First-principles data

monoclinic RbOH (rubidium hydroxide) (P21/m, monoclinic), ε_biax = +0.75% in the (010) plane by LDA → directional harmonic mean hole mass ⟨1/m_h*⟩⁻¹ 1.652 m₀, E(ε) − E(0) 0.166 meV/atom, mean in-plane stress σ_∥ (positive = tensile) 0.402 GPa
Cu2InAlO4 (P-3m1) by vdW-DF-C09 (remark: doubtful) → directional harmonic mean hole mass ⟨1/m_h*⟩⁻¹ 3.517 m₀
Bi2FeAlO6 (R3) by LDA (remark: doubtful) → directional harmonic mean hole mass ⟨1/m_h*⟩⁻¹ 5.283 m₀
Cd5Zn3SSe7 (R3m) by vdW-DF-cx → directional harmonic mean hole mass ⟨1/m_h*⟩⁻¹ 0.275 m₀
MgSn5O6 (P4mm) by MS2 → directional harmonic mean hole mass ⟨1/m_h*⟩⁻¹ 1.310 m₀
tetragonal Pb2ZrTiO6 (PZT 50/50) (P4/mmm, tetragonal) by PBEsol+U → directional harmonic mean hole mass ⟨1/m_h*⟩⁻¹ 0.431 m₀
orthorhombic KScHf2O6 (Amm2, orthorhombic), 2.5 GPa by GLLB-SC → directional harmonic mean hole mass ⟨1/m_h*⟩⁻¹ 2.067 m₀
trigonal YGe2SbTe5 (P3m1, trigonal), 4 GPa by PBE → directional harmonic mean hole mass ⟨1/m_h*⟩⁻¹ 0.069 m₀
tetragonal BaPbZr2O6 (P4/mmm, tetragonal) by GLLB-SC (remark: doubtful) → directional harmonic mean hole mass ⟨1/m_h*⟩⁻¹ 1.720 m₀
monoclinic GeSiN2O (Cm, monoclinic) by GLLB-SC (remark: doubtful) → directional harmonic mean hole mass ⟨1/m_h*⟩⁻¹ 2.971 m₀
huanzalaite (magnesium tungstate), under biaxial strain of +1.6% in the (100) plane, other dimensions fixed by PBEsol (remark: doubtful) → directional harmonic mean hole mass ⟨1/m_h*⟩⁻¹ 2.558 m₀
HfZrSn2O8 (C2/m) by WC → directional harmonic mean hole mass ⟨1/m_h*⟩⁻¹ 1.777 m₀
rhombohedral Pt4S4SeTe3 (R3m, rhombohedral) by PBEsol → directional harmonic mean hole mass ⟨1/m_h*⟩⁻¹ 1.393 m₀
ilmenite-type MnGeO3 (R-3), at 10 GPa by r2SCAN → directional harmonic mean hole mass ⟨1/m_h*⟩⁻¹ 2.571 m₀, largest local spin magnetic moment μ_spin 4.484 μB; vs experiment: MnGeO3 (R-3) at ambient pressure: ordered moment 4.6 μB (for Mn, 4.2 K, time-of-flight neutron powder diffraction)
triclinic Li2BiAsF12 (P-1, triclinic), ε_biax = +1.6% in the (001) plane by r2SCAN (remark: doubtful) → directional harmonic mean hole mass ⟨1/m_h*⟩⁻¹ 9.011 m₀
rhombohedral Li2ZrMoO6 (R3, rhombohedral), 7.5 GPa by PBEsol (remark: doubtful) → directional harmonic mean hole mass ⟨1/m_h*⟩⁻¹ 1.961 m₀
LaBiAl2O6 (P42/mcm), at 16 GPa by PBEsol → directional harmonic mean hole mass ⟨1/m_h*⟩⁻¹ 0.729 m₀
trigonal ordered Sn0.2Si0.8C (P3m1, trigonal), uniaxially strained by +2% along [1-100] by GFN1-xTB (tight binding) → directional harmonic mean hole mass ⟨1/m_h*⟩⁻¹ 1.079 m₀, E(ε) − E(0) 4.932 meV/atom, applied uniaxial stress (σ > 0 for tension) 6.761 GPa
hexagonal B6N5P (P-62m, hexagonal) by GFN1-xTB (tight binding) (remark: doubtful) → directional harmonic mean hole mass ⟨1/m_h*⟩⁻¹ 0.527 m₀
rock-salt strontium selenide by GLLB-SC → directional harmonic mean hole mass ⟨1/m_h*⟩⁻¹ 0.541 m₀
rhombohedral KLuS2 (potassium lutetium sulfide) (R-3m, rhombohedral) by vdW-DF → directional harmonic mean hole mass ⟨1/m_h*⟩⁻¹ 0.540 m₀
trigonal CdZn2Se3 (P3m1, trigonal), uniaxially strained by +1.5% along [11-20] by GLLB-SC → directional harmonic mean hole mass ⟨1/m_h*⟩⁻¹ 0.351 m₀
trigonal ordered Cd0.5Zn0.5S (P3m1, trigonal), uniaxially strained by +1% along [11-20] by PBE → directional harmonic mean hole mass ⟨1/m_h*⟩⁻¹ 0.393 m₀, E(ε) − E(0) 0.331 meV/atom, applied uniaxial stress (σ > 0 for tension) 0.605 GPa
Pb4S2SeTe (Pm), +0.75% biaxial strain in the (100) plane by rev-vdW-DF2 → directional harmonic mean hole mass ⟨1/m_h*⟩⁻¹ 0.226 m₀, E(ε) − E(0) 0.593 meV/atom, mean in-plane stress σ_∥ (positive = tensile) 0.413 GPa